When a neutral vacant O site (next to 1 Al and 3 Ga) in rhombohedral Mg2Ga3AlO8 (R3m) (28-atom cell, chemical potentials of the pure elements) is calculated with r2SCAN+rVV10, the energy of formation is 6.4 eV.

We ran DFT-PBEsol on neutral interstitial O in orthorhombic Ag6Cu5Al (Amm2) (36-atom supercell) and found that its N(E) within ~0.4 eV of EF is 0.289 states/eV per atom.

We ran hybrid DFT (HSE06) on the (10-10) surface of Mg5Zn (R32) (6.2 Å film) and found that its N(E) within ~0.2 eV of EF is 0.339 states/eV per atom.

When an orthorhombic La2GaTe(001) slab (Cmcm) (17.4 Å thick) is calculated with hybrid DFT (HSE06), the N(E) within ~0.2 eV of EF is 0.524 states/eV per atom.

We ran DFT-PBEsol on rhombohedral Sc8Al3InSe4 (R-3m) (remark: doubtful: the cell and its end members may not have kept one structure) and found that its ΔE_mix vs. R-3m Sc2InSe and R-3m Sc2AlSe is 5.561 meV atom⁻¹.

We ran rev-vdW-DF2 on orthorhombic Y5AgZn2 (Fmmm) and found that its N(E) within ~0.4 eV of EF is 1.187 states/eV per atom.

We ran optB88-vdW on a tetragonal NbV2Mo(110) slab (P4/mmm) (4.3 Å thick) (remark: doubtful: it includes the strain energy of another functional's geometry) and found that its E_surf is 2.6 J/m².

When Al replacing Zn (site 1 of 3) in orthorhombic Mg2Zn5O7 (Imm2) (1 of 10 replaced) is calculated with PET-OMat-S (machine-learned potential), the substitutional energy is -2.5 eV.

We ran hybrid DFT (HSE06) on orthorhombic ordered Mg0.4Zn0.6S (Imm2) and found that its lattice constant a is 3.898 angstrom, its cell parameter along the b axis is 19.57 angstrom, its cell length c is 5.512 angstrom, its volumetric mass density is 3.199 g/cm³, its mean nearest-neighbor separation is 2.368 angstrom and its shortest interatomic distance d_min is 2.353 angstrom.

We ran MACE-MPA-0 (machine-learned potential) on the (001) surface of MgPd2Ag6 (C2/m) (6.0 Å film) and found that its E_surf is 0.9 J/m².

We ran DFT-PBEsol on rhombohedral Sc2InSe (R-3m) and found that its atomic volume is 22 Å3/atom.

We ran DFT (LDA) on neutral Al on the Si site in trigonal LaAl2Si2 (P-3m1) (45-atom supercell) and found that its N(E) within ~0.4 eV of EF is 0.332 states/eV per atom.

We ran r2SCAN+rVV10 on a neutral vacant Ru site in tetragonal VRu4Ge3 (I4/mmm) (32-atom cell, chemical potentials of the pure elements) and found that its energy of formation is 1.0 eV.

When Ga replacing Ge in trigonal Y3NiAl3Ge2 (P31m) (1 of 6 replaced) is calculated with PET-OMat-S (machine-learned potential), the substitutional energy is 0.4 eV.

We ran DFT-PBEsol on Sc4CuAuAg6 (I4mm) and found that its formation enthalpy is -0.4 eV atom⁻¹.

When monoclinic Al7As4Sb3 (Cm) is calculated with B1WC, the computed largest Eg near the Fermi energy is 1.498 eV and the computed highest occupied to lowest unoccupied eigenvalue gap is 1.498 eV. In experiments on Al7As4Sb3 (alloy, F-43m), the band gap is 1.64 eV (film, photocurrent spectrum).

We ran DFT (r2SCAN) on rhombohedral CdHfO3 (R-3) and found that its formation enthalpy is -2.8 eV atom⁻¹.

We ran hybrid DFT (HSE06) on a neutral vacant Rh site in cubic V6RhCo (Pm-3) (32-atom supercell) and found that its N(E) within ~0.4 eV of EF is 0.661 states/eV per atom.

When a neutral vacant Te site (next to 2 Ni) in monoclinic NiSnTe4 (P2/m) (24-atom cell, chemical potentials of the pure elements) is calculated with DFT-PBEsol, the energy of formation is 0.8 eV.

We ran hybrid DFT (HSE06) on tetragonal SiTe2 (P4_12_12) (remark: doubtful: two programs disagree under PBEsol) and found that its cell length c is 9.458 angstrom.

When monoclinic BeZn2Hg2Te5 (Pm) is calculated with PET-OMAD-S (machine-learned potential), the atomic volume is 29 Å3/atom.

When Ir replacing Cd in rhombohedral CdCN2 (R-3m) (1 of 8 replaced) is calculated with hybrid DFT (HSE06), the computed largest Eg near the Fermi energy is 2.531 eV and the computed highest occupied to lowest unoccupied eigenvalue gap is 0.000 eV.

We ran PET-MAD-S 1.6 (machine-learned potential) on a neutral Zr vacancy in Zr2Ta2WC5 (C2/m) (30-atom cell, from the pure elements) and found that its energy of formation is 5.6 eV.

We ran DFT-PBEsol on monoclinic Mg10Ag12CdPb (C2/m) and found that its formation enthalpy is -0.2 eV atom⁻¹.

We ran WC on a cubic TaPtAl(110) slab (F-43m) (14.9 Å thick) and found that its vacuum work function is 4.1 eV.

We ran DFT-PBEsol on cubic K2MnH6 (Fm-3m) and found that its polycrystalline Poisson's ratio ν (Hill average) is 0.264, its polycrystalline longitudinal sound velocity is 3.965 km/s, its aggregate shear-wave velocity VS is 2.245 km/s and its elastic-constant Debye temperature TD is 303.8 K.

We ran DFT (r2SCAN) on monoclinic YMn3Al2Ga2O12 (C2/m) (remark: not the ground state) and found that its arithmetic mean of the Voigt and Reuss shear moduli is 126.6 GPa, its E_Hill is 320.2 GPa, its maximum spin magnetic moment on a single atom is 3.471 μB, its ΔE_mix vs. Im-3 YMn3Al4O12 and Im-3 YMn3Ga4O12 is 3.761 meV atom⁻¹, its polycrystalline Poisson's ratio ν (Hill average) is 0.265 and its polycrystalline longitudinal sound velocity is 8.446 km/s.

When Mg2Zn3S4Se (Cm) is calculated with MACE-MPA-0 (machine-learned potential), the formation enthalpy is -1.0 eV atom⁻¹.

When triclinic Li2AlGaSeTe3 (P1) is calculated with DFT (r2SCAN), the polycrystalline longitudinal sound velocity is 3.560 km/s, the aggregate shear-wave velocity VS is 1.929 km/s and the elastic-constant Debye temperature TD is 210.3 K.

When Ta substituting for Nb in Mg3Nb6O11 (P-3m1) (1 in 12) is calculated with vdW-DF-C09 (remark: doubtful: it includes the strain energy of another functional's geometry), the substitutional energy is 0.0 eV.

We ran rigid-ion Morse (force field) on orthorhombic ZnSiO3 (Pnma) and found that its atomic volume is 9 Å3/atom. As measured, ZnSiO3 (C2/c) has a volume of 11.05 Å³/atom (diffraction).

When the (010) surface of Sr2GaSbP (P21/m) (6.6 Å film) is calculated with r2SCAN+SOC, the vacuum work function is 3.6 eV.